Simulation summary

- GeSi6C (Amm2): DFT (r2SCAN) lattice parameter along the a axis 3.668 Å, unit cell dimension b 7.403 Å, unit cell dimension c 10.43 Å
- Pu2Ni2Sn (P4/mbm), Co substituting for Ni, 12.5% Co: DFT (PBEsol) (remark: not the ground state; doubtful) lattice parameter along the a axis 7.028 Å, unit cell dimension c 3.783 Å, average distance from the dopant site to its 9 nearest neighbors 2.757 Å, change in average atomic volume -0.548 %
- CoPtNi3Al5 (P4mm), Hg substituting for Al (site 5 of 5), 1 in 20: DFT (r2SCAN) lattice parameter along the a axis 2.866 Å, unit cell dimension c 15.05 Å, average distance from the dopant site to its 8 nearest neighbors 2.616 Å, change in average atomic volume 1.455 %
- HfGe₃Si₂N₈ (C2/m): DFT (r2SCAN) lattice parameter along the a axis 10.03 Å, unit cell dimension b 5.812 Å, unit cell dimension c 5.844 Å
- CdP2 (Pna21), Cu substituting for P (site 1 of 2), 1 in 16: DFT (r2SCAN) lattice parameter along the a axis 9.980 Å, unit cell dimension b 5.341 Å, unit cell dimension c 5.276 Å, average distance from the dopant site to its 2 nearest neighbors 2.161 Å, change in average atomic volume 0.146 %
- Ti₂In (I4/mmm): DFT (r2SCAN) lattice parameter along the a axis 3.326 Å, unit cell dimension c 9.960 Å, density ρ 6.346 g/cc, average nearest-neighbor distance ⟨d_NN⟩ 2.840 Å, Ti–neighbour distance averaged over the 4 closest atoms 2.800 Å
- CdHg₂S₃ (Cmc2₁): DFT (r2SCAN) lattice parameter along the a axis 12.56 Å, unit cell dimension b 7.254 Å, unit cell dimension c 6.833 Å, density ρ 6.506 g/cc, average nearest-neighbor distance ⟨d_NN⟩ 2.554 Å, Cd–neighbour distance averaged over the 4 closest atoms 2.549 Å
- Zr₅C₄O (C2/m), N substitutional on C (N_C) (site 1 of 2), 1 in 12: DFT (r2SCAN) lattice parameter along the a axis 5.747 Å, unit cell dimension b 3.318 Å, unit cell dimension c 13.64 Å, average distance from the dopant site to its 6 nearest neighbors 2.350 Å, change in average atomic volume -0.551 %
- ordered Sn₀.₄Ge₀.₆ (C2/m), Sb substitutional on Ge (Sb_Ge) (site 2 of 3), 1 in 18: DFT (PBEsol) lattice parameter along the a axis 7.466 Å, unit cell dimension b 4.309 Å, unit cell dimension c 17.61 Å, average distance from the dopant site to its 4 nearest neighbors 2.723 Å, change in average atomic volume 1.968 %
- Ru₄Co, (0001) film, about 11 Å thick ({111} on the underlying cubic axes): DFT (PBEsol) lattice parameter along the a axis 2.640 Å, average nearest-neighbor distance ⟨d_NN⟩ 2.572 Å, height difference Δz between the highest and lowest atoms 8.299 Å
- Ti6CuAl (P-6m2): DFT (r2SCAN) lattice parameter along the a axis 5.660 Å, unit cell dimension c 4.633 Å
- NbNi5 (F-43m): DFT (r2SCAN) lattice parameter along the a axis 6.529 Å
- La₂Hf₃O₉ (I23): hybrid DFT (HSE06) lattice parameter along the a axis 9.432 Å
- D024 TiPd3 (P63/mmc), In substituting for Pd (site 2 of 2), 1 in 36: DFT (r2SCAN) lattice parameter along the a axis 5.518 Å, unit cell dimension c 9.059 Å, average distance from the dopant site to its 12 nearest neighbors 2.817 Å, change in average atomic volume 0.976 %
- Ag₂SnSTe₂ (Cm), Se substitutional on Te (Se_Te), 1 in 12: DFT (PBEsol) lattice parameter along the a axis 7.438 Å, unit cell dimension b 13.18 Å, unit cell dimension c 7.052 Å, average distance from the dopant site to its 4 nearest neighbors 2.614 Å, change in average atomic volume -0.997 %
- Mn5FeNi4 (P4/m): DFT (r2SCAN) lattice parameter along the a axis 6.593 Å, unit cell dimension c 2.867 Å, density ρ 7.533 g/cc, average nearest-neighbor distance ⟨d_NN⟩ 2.523 Å, Fe–neighbour distance averaged over the 8 closest atoms 2.543 Å
- Sr₅Ge₃ (I4/mcm): DFT (r2SCAN) lattice parameter along the a axis 8.157 Å, unit cell dimension c 15.81 Å [observed: a = 8.134, c = 15.771 Å (298 K, diffraction)]
- Al₂PBi (I4̄2d), Te substitutional on P (Te_P), 1 in 8: DFT (r2SCAN) lattice parameter along the a axis 5.983 Å, unit cell dimension c 11.70 Å, average distance from the dopant site to its 4 nearest neighbors 2.718 Å, change in average atomic volume 2.290 %
- ZrCu₄Al₈ (C2/m): DFT (r2SCAN) lattice parameter along the a axis 10.01 Å, unit cell dimension b 8.613 Å, unit cell dimension c 5.050 Å
- Ti₂VO₆ (Pnnm): hybrid DFT (HSE06) lattice parameter along the a axis 4.670 Å, unit cell dimension b 4.942 Å, unit cell dimension c 8.356 Å, density ρ 4.179 g/cc, average nearest-neighbor distance ⟨d_NN⟩ 1.844 Å, minimum interatomic distance 1.798 Å
- Nb₂In (I4/mmm): DFT (r2SCAN) lattice parameter along the a axis 3.498 Å, unit cell dimension c 9.491 Å
- Pb4Cd3SeTe6 (C2/m): DFT (PBEsol) lattice parameter along the a axis 14.51 Å, unit cell dimension b 4.406 Å, unit cell dimension c 13.11 Å, conventional-cell β 95.25 degrees
- Ge₅Si (C2/m): hybrid DFT (HSE06) lattice parameter along the a axis 13.22 Å, unit cell dimension b 3.992 Å, unit cell dimension c 11.27 Å, density ρ 4.831 g/cc, average nearest-neighbor distance ⟨d_NN⟩ 2.423 Å, conventional-cell β 115.2 degrees
- CrAg₇ (Fm3̄m): DFT (r2SCAN) lattice parameter along the a axis 8.198 Å
- Zr₅Pb₃Te (P6₃/mcm), Ti substitutional on Zr (Ti_Zr) (8-fold site), 1 in 20: DFT (r2SCAN) lattice parameter along the a axis 8.833 Å, unit cell dimension c 6.170 Å, average distance from the dopant site to its 8 nearest neighbors 3.082 Å, change in average atomic volume -0.585 %
- β-silicon nitride: DFT (r2SCAN) lattice parameter along the a axis 7.605 Å, unit cell dimension c 2.906 Å [observed: a = 7.607, c = 2.909 Å (β, hexagonal)]
- MnIr₂Co (I4̄m2): DFT (PBEsol) lattice parameter along the a axis 3.651 Å, unit cell dimension c 7.465 Å, density ρ 16.63 g/cc, average nearest-neighbor distance ⟨d_NN⟩ 2.582 Å, minimum interatomic distance 2.582 Å
- Ba2CuN2 (I4/mmm): DFT (r2SCAN) lattice parameter along the a axis 4.054 Å, unit cell dimension c 12.99 Å
- ordered Mg₀.₂₅Zn₀.₇₅O (Pmc2₁), N substitutional on O (N_O) (site 1 of 4), 12.5% N: DFT (r2SCAN) lattice parameter along the a axis 3.226 Å, unit cell dimension b 11.38 Å, unit cell dimension c 5.211 Å, average distance from the dopant site to its 4 nearest neighbors 2.002 Å, change in average atomic volume 0.892 %
- BaSr₂GaO₄F (I4/mcm), Pb substitutional on Ga (Pb_Ga), 1 in 4: DFT (r2SCAN) lattice parameter along the a axis 6.936 Å, unit cell dimension c 11.71 Å, average distance from the dopant site to its 4 nearest neighbors 2.151 Å, change in average atomic volume 3.476 %
- CdZn₂Se₃ (I4̄m2): DFT (r2SCAN) lattice parameter along the a axis 4.095 Å, unit cell dimension c 17.63 Å
- rock-salt PbSe (Fm-3m), Mo substituting for Pb, 1 in 16: DFT (r2SCAN) lattice parameter along the a axis 6.149 Å, average distance from the dopant site to its 6 nearest neighbors 2.730 Å, change in average atomic volume -1.593 %